{"compound": "triclinic C₂₀H₁₄N₂O₈", "space_group": "P-1, No. 2", "system": "pressure: 8 GPa", "method": "r2SCAN+D3(BJ)", "unit cell dimension a [angstrom]": 3.242, "b [angstrom]": 9.529, "cell length c [angstrom]": 11.39, "mass per unit volume [g/cc]": 2.053, "mean distance to the closest neighbouring atom [angstrom]": 1.137, "longest O bond length in the first coordination shell [angstrom]": 1.246, "lab value": "C20H14N2O8 (P-1): a = 10.261, b = 12.294, c = 3.775 Å (single crystal, 296 K, single-crystal diffraction, on the paper's own axes)"}
{"compound": "tetragonal Ni₁₂Pt₃Co", "space_group": "P4/mmm, No. 123", "method": "PBEsol", "unit cell dimension a [angstrom]": 3.572, "cell length c [angstrom]": 14.23, "mass per unit volume [g/cc]": 12.33, "mean distance to the closest neighbouring atom [angstrom]": 2.492}
{"compound": "FeBi2PbO6", "space_group": "R3", "method": "PBEsol", "unit cell dimension a [angstrom]": 5.724, "cell length c [angstrom]": 29.74, "mass per unit volume [g/cc]": 9.174, "mean distance to the closest neighbouring atom [angstrom]": 2.037}
{"compound": "Ti2NbCu6Al3", "space_group": "P4/mmm", "system": "-0.5% biaxial strain in the (001) plane", "method": "PBEsol", "unit cell dimension a [angstrom]": 2.827, "cell length c [angstrom]": 20.11, "mass per unit volume [g/cc]": 6.727, "mean distance to the closest neighbouring atom [angstrom]": 2.566, "shortest bond length from Ti to its first coordination sphere [angstrom]": 2.672, "longest Ti bond length in the first coordination shell [angstrom]": 2.827}
{"compound": "CuAu-ordered CuInS2", "space_group": "P-4m2", "system": "+1.6% biaxial strain in the (001) plane", "method": "HSE06", "unit cell dimension a [angstrom]": 4.007, "cell length c [angstrom]": 5.407, "mass per unit volume [g/cc]": 4.638, "mean distance to the closest neighbouring atom [angstrom]": 2.385, "shortest bond length from S to its first coordination sphere [angstrom]": 2.352, "longest S bond length in the first coordination shell [angstrom]": 2.486, "lab value": "unstrained CuInS2 (chalcopyrite, I-42d): density 4.75 g/cm³; unstrained CuInS2 (P-4m2): a = 3.932, c = 5.498 Å (single crystal, single-crystal X-ray diffraction)"}
{"compound": "hexagonal Co₂ScC", "space_group": "P6₂22, No. 180", "method": "r2SCAN", "unit cell dimension a [angstrom]": 4.706, "cell length c [angstrom]": 7.046, "mass per unit volume [g/cc]": 6.444, "mean distance to the closest neighbouring atom [angstrom]": 2.051, "shortest bond length from C to its first coordination sphere [angstrom]": 1.858, "longest C bond length in the first coordination shell [angstrom]": 1.858}
{"compound": "rhombohedral Bi₄SSeTe₄", "space_group": "R3m, No. 160", "system": "-1% strain applied along the [11-20] axis", "method": "r2SCAN+rVV10", "unit cell dimension a [angstrom]": 4.286, "cell length c [angstrom]": 61.24, "mass per unit volume [g/cc]": 7.497, "mean distance to the closest neighbouring atom [angstrom]": 3.020, "shortest bond length from S to its first coordination sphere [angstrom]": 3.008, "longest S bond length in the first coordination shell [angstrom]": 3.029}
{"compound": "C6H3Cl2NO2", "space_group": "P21/m", "method": "r2SCAN+D3(BJ)", "unit cell dimension a [angstrom]": 3.791, "b [angstrom]": 13.61, "cell length c [angstrom]": 6.797, "mass per unit volume [g/cc]": 1.825, "mean distance to the closest neighbouring atom [angstrom]": 1.269, "angle between the a and c axes of the conventional cell [degrees]": 95.30, "lab value": "a = 3.812, b = 13.645, c = 6.898 Å (single crystal, 100 K, single-crystal X-ray diffraction, on the paper's own axes)"}